Computed values

- indium sesquitelluride (I4_1md): DFT (PBEsol) volume 40.1 Å³/atom; vs experimental value: In2Te3 (F-43m): volume = 35.18 Å³/atom (diffraction)
- AlGa3TeSeS2 (P1), P1 configuration, 50% heteroatomic pairs: HSE06+D3 volume 25.1 Å³/atom
- MgCd4Zn3S8 (P3m1), uniaxial [0001] strain of -1.6%: MACE-MPA-0 (machine-learned potential) volume 23.4 Å³/atom
- Cd3Hg2Se4Te (R3m): HISS+SOC volume 29.6 Å³/atom
- Co4NiCu3 (R-3m), external pressure of 7.5 GPa: EAM (force field) volume 10.9 Å³/atom
- Pb2Se3 (R-3c), +0.5% biaxial strain parallel to (0001): r2SCAN+rVV10 volume 30.5 Å³/atom
- CsIrS2 (P6_3/mmc): HISS volume 21.9 Å³/atom
- Ta16AlGa (C2/m): r2SCAN meta-GGA volume 17.8 Å³/atom
- Ba2UCdO6 (Fm-3m): PBEsol+U volume 15.9 Å³/atom
- C20H8N2S4 (P2_1/c), external pressure of 2 GPa: rVV10 volume 10.6 Å³/atom; vs experimental value: C20H8N2S4 (P21/c) at ambient pressure: volume = 11.75 Å³/atom (173 K, diffraction)
- Pb2ZnSnS4 (R-3m): DFT (PBEsol) volume 22.5 Å³/atom
- Zr6AlCrO2 (Amm2), at 8 GPa: HSE06 hybrid DFT volume 15.9 Å³/atom
- AgInP2SeS5 (P1): r2SCAN+D3(BJ) volume 22.0 Å³/atom
- C6H16O4P2 (P-1), external pressure of 4 GPa: r2SCAN+D3(BJ) volume 7.3 Å³/atom; vs experimental value: C6H16O4P2 (P-1) at ambient pressure: volume = 9.21 Å³/atom (294 K, diffraction)
- SrBiF5 (Immm): PET-MAD-S 1.6 (machine-learned potential) volume 21.2 Å³/atom
- Na3VSe4 (Immm): MACE-MPA-0 (machine-learned potential) volume 39.7 Å³/atom
- GeSi4 (I4_1/amd): PET-MAD-S 1.6 (machine-learned potential) volume 20.6 Å³/atom
- YPt2Ni (P4/mmm): DFT-LDA volume 15.4 Å³/atom
- β-TaNO (P2_1/c), external pressure of 20 GPa: r2SCAN+SOC volume 10.0 Å³/atom; vs experimental value: TaNO (P21/c) at ambient pressure: volume = 10.66 Å³/atom (diffraction)
- B2 titanium monoaluminide: DFT (PBEsol) volume 15.7 Å³/atom
- ScBr2I (C2/m): vdW-DF volume 36.1 Å³/atom
- Fe3Pt2Pd3 (P-4m2): DFT (PBEsol) volume 13.7 Å³/atom
- Hg2Zn6S7Se (P3m1): r2SCAN meta-GGA volume 21.5 Å³/atom
- V7Rh (I4/mmm): r2SCAN meta-GGA volume 13.2 Å³/atom
- B1 neptunium monosulfide: SevenNet-0 (machine-learned potential) volume 21.1 Å³/atom
- CoPd2Ni6 (C2/m): PET-OMat-S (machine-learned potential) volume 11.9 Å³/atom
- Hf5CrCo4 (P4/mmm): r2SCAN meta-GGA volume 16.2 Å³/atom
- lead monosulfide (R3m): r2SCAN meta-GGA volume 32.2 Å³/atom; vs experimental value: PbS (Fm-3m): volume = 25.86 Å³/atom (120 K, diffraction)
- MnPt2Co (I4/mmm): SevenNet-l3i5 (machine-learned potential) (remark: not the ground state) volume 13.9 Å³/atom
- MgCd5S6 (C222): BEEF-vdW volume 26.0 Å³/atom
- Zn7CuO8 (P4/mmm), +2% biaxial strain parallel to (110): DFT (PBEsol) volume 9.8 Å³/atom
- GaIn4As2Sb3 (I-4m2), uniaxial [100] strain of +1%: MACE-MPA-0 (machine-learned potential) volume 32.3 Å³/atom